formula, symmetry, method, remark, result, observed
Na₂MgMnF₆, P2₁/c, r²SCAN+U, the magnetic order is undecided, highest magnetic moment on any atom 4.25 μB; μ0M 0.49 T; E(lowest non-FM order) − E(FM) 0.0 meV per magnetic atom, -
Ba₂Ni₂Cu, Cm, r2SCAN, -, highest magnetic moment on any atom 0.11 μB; μ0M 0.00 T; magnitude of the spin polarisation of the Fermi-level density of states 0.00 %; E(lowest non-FM order) − E(FM) -20 meV per magnetic atom, -
TiV₂O₆, Pmn2₁, r²SCAN+U, -, highest magnetic moment on any atom 0.79 μB; μ0M 0.26 T; E(lowest non-FM order) − E(FM) 7.1 meV per magnetic atom, -
MnNiAl₂, I4/mmm, r2SCAN, -, highest magnetic moment on any atom 3.03 μB; μ0M 0.00 T; magnitude of the spin polarisation of the Fermi-level density of states 0.00 %, "Ni0.5Mn0.5Al (alloy, Pm-3m): saturation moment per atom = 0.385 μB (4 K, vibrating sample magnetometry)"
maricite NaNiPO₄, -, r²SCAN+U, -, highest magnetic moment on any atom 1.72 μB; μ0M 0.00 T; E(lowest non-FM order) − E(FM) -5 meV per magnetic atom, -
KNiOF2, P42/mmc, r2SCAN, -, highest magnetic moment on any atom 1.90 μB; μ0M 0.00 T; magnitude of the spin polarisation of the Fermi-level density of states 0.00 %; E(lowest non-FM order) − E(FM) -87 meV per magnetic atom, -
Ba₄ScCrW₂O₁₂, R3̄m, SCAN, -, highest magnetic moment on any atom 2.17 μB; μ0M 0.04 T; magnitude of the spin polarisation of the Fermi-level density of states 100 %; E(lowest non-FM order) − E(FM) 23 meV per magnetic atom, -
Mn₂Ni₃Sb₂, Immm, r2SCAN, -, highest magnetic moment on any atom 3.92 μB; μ0M 0.00 T; magnitude of the spin polarisation of the Fermi-level density of states 0.00 %; E(lowest non-FM order) − E(FM) -41 meV per magnetic atom, -
NaMg7Fe4H24, P-43m, r2SCAN, the magnetic order is undecided, highest magnetic moment on any atom 0.23 μB; μ0M 0.00 T; magnitude of the spin polarisation of the Fermi-level density of states 0.00 %; E(lowest non-FM order) − E(FM) 0.0 meV per magnetic atom, -
MnCo₃, P6₃/mmc, r2SCAN, -, highest magnetic moment on any atom 3.37 μB; μ0M 2.22 T; magnitude of the spin polarisation of the Fermi-level density of states 71 %; E(lowest non-FM order) − E(FM) 38 meV per magnetic atom, "Co0.75Mn0.25 (alloy, Fm-3m): ordered moment = 0.6 μB (for Co, average moment), saturation moment per atom = 0.5 μB (magnetisation)"
NaMnHTe, P6̄m2, r²SCAN+rVV10, -, highest magnetic moment on any atom 3.72 μB; μ0M 0.00 T; E(lowest non-FM order) − E(FM) -142.1 meV per magnetic atom, -
VMnFe₂, F4̄3m, r2SCAN, -, highest magnetic moment on any atom 2.79 μB; μ0M 1.27 T; magnitude of the spin polarisation of the Fermi-level density of states 58 %, -
ordered Hf₀.₇₅Ti₀.₂₅N, Pm3̄m, r2SCAN, -, highest magnetic moment on any atom 0.24 μB; μ0M 0.00 T; magnitude of the spin polarisation of the Fermi-level density of states 0.00 %; E(lowest non-FM order) − E(FM) -13 meV per magnetic atom, -
Sr₃LaAgMn₂O₉, P321, r²SCAN+U, the magnetic order is undecided, highest magnetic moment on any atom 2.59 μB; μ0M 0.00 T; E(lowest non-FM order) − E(FM) -4 meV per magnetic atom, -
NaCl-type FeN, -, r2SCAN, -, highest magnetic moment on any atom 3.58 μB; μ0M 0.00 T; E(lowest non-FM order) − E(FM) -62 meV per magnetic atom, -
NaYCu₂O₄, I4/mmm, r²SCAN+U, -, highest magnetic moment on any atom 0.55 μB; μ0M 0.00 T; E(lowest non-FM order) − E(FM) -150 meV per magnetic atom, -
Fe₄CoNi, P3m1, r2SCAN, -, highest magnetic moment on any atom 3.06 μB; μ0M 2.39 T; magnitude of the spin polarisation of the Fermi-level density of states 62 %; E(lowest non-FM order) − E(FM) 128 meV per magnetic atom, -
BaCoN, Pnma, r2SCAN, -, highest magnetic moment on any atom 1.45 μB; μ0M 0.00 T, -
CrHf₂Ge₂TaN₈, P222₁, r2SCAN, -, highest magnetic moment on any atom 2.29 μB; μ0M 0.00 T; E(lowest non-FM order) − E(FM) -25 meV per magnetic atom, -
CaPr₂ErZn₂, P4/mmm, r2SCAN, 4f moments left out; the magnetic order is undecided, highest magnetic moment on any atom 0.24 μB; μ0M 0.00 T; magnitude of the spin polarisation of the Fermi-level density of states 0.00 %; E(lowest non-FM order) − E(FM) -8 meV per magnetic atom, -
SrV2O4, P21/c, r²SCAN+U, -, highest magnetic moment on any atom 1.52 μB; μ0M 0.00 T; E(lowest non-FM order) − E(FM) -8 meV per magnetic atom, -
ZnMnTi₂O₆, R3, r²SCAN+U, -, highest magnetic moment on any atom 4.13 μB; μ0M 0.00 T; E(lowest non-FM order) − E(FM) -6 meV per magnetic atom, -
CuWO₄, P1̄, r²SCAN+U, the magnetic order is undecided, highest magnetic moment on any atom 0.78 μB; μ0M 0.14 T; E(lowest non-FM order) − E(FM) 0.0 meV per magnetic atom, "CuWO4 (triclinic cuproscheelite, P-1): ordered moment = 0.67 μB (for Cu)"
MgMnPt, P4/nmm, r2SCAN, -, highest magnetic moment on any atom 3.95 μB; μ0M 0.00 T; magnitude of the spin polarisation of the Fermi-level density of states 0.00 %; E(lowest non-FM order) − E(FM) -239 meV per magnetic atom, -
TaV2O6, P1, r²SCAN+U, -, highest magnetic moment on any atom 1.46 μB; μ0M 0.00 T; E(lowest non-FM order) − E(FM) -2 meV per magnetic atom, -
LaGdCuTiO6, P1, r²SCAN+U, the magnetic order is undecided, highest magnetic moment on any atom 6.85 μB; μ0M 0.68 T; E(lowest non-FM order) − E(FM) -59 meV per magnetic atom, -
Mn₂Si, P6̄2m, r2SCAN, -, highest magnetic moment on any atom 3.25 μB; μ0M 1.79 T; magnitude of the spin polarisation of the Fermi-level density of states 35 %; E(lowest non-FM order) − E(FM) 84.7 meV per magnetic atom, -
MgCo₂ZnIn₄, Pnnm, r2SCAN, the magnetic order is undecided, highest magnetic moment on any atom 0.18 μB; μ0M 0.02 T; magnitude of the spin polarisation of the Fermi-level density of states 28 %; E(lowest non-FM order) − E(FM) 1.5 meV per magnetic atom, -
Mn₂TiO₆, P4₂/mnm, r²SCAN+U, -, highest magnetic moment on any atom 2.53 μB; μ0M 0.00 T; E(lowest non-FM order) − E(FM) -14 meV per magnetic atom, -
GdTaO3, Amm2, HSE06, -, highest magnetic moment on any atom 6.86 μB; μ0M 0.00 T; E(lowest non-FM order) − E(FM) -3 meV per magnetic atom, -
Ni₃MnO₄, Cmmm, r²SCAN+U, -, highest magnetic moment on any atom 4.18 μB; μ0M 0.00 T; E(lowest non-FM order) − E(FM) -96 meV per magnetic atom, -
Sm₂IrO₆, I4₁/a, r2SCAN, 4f moments left out, highest magnetic moment on any atom 1.11 μB; μ0M 0.00 T; E(lowest non-FM order) − E(FM) -39 meV per magnetic atom, -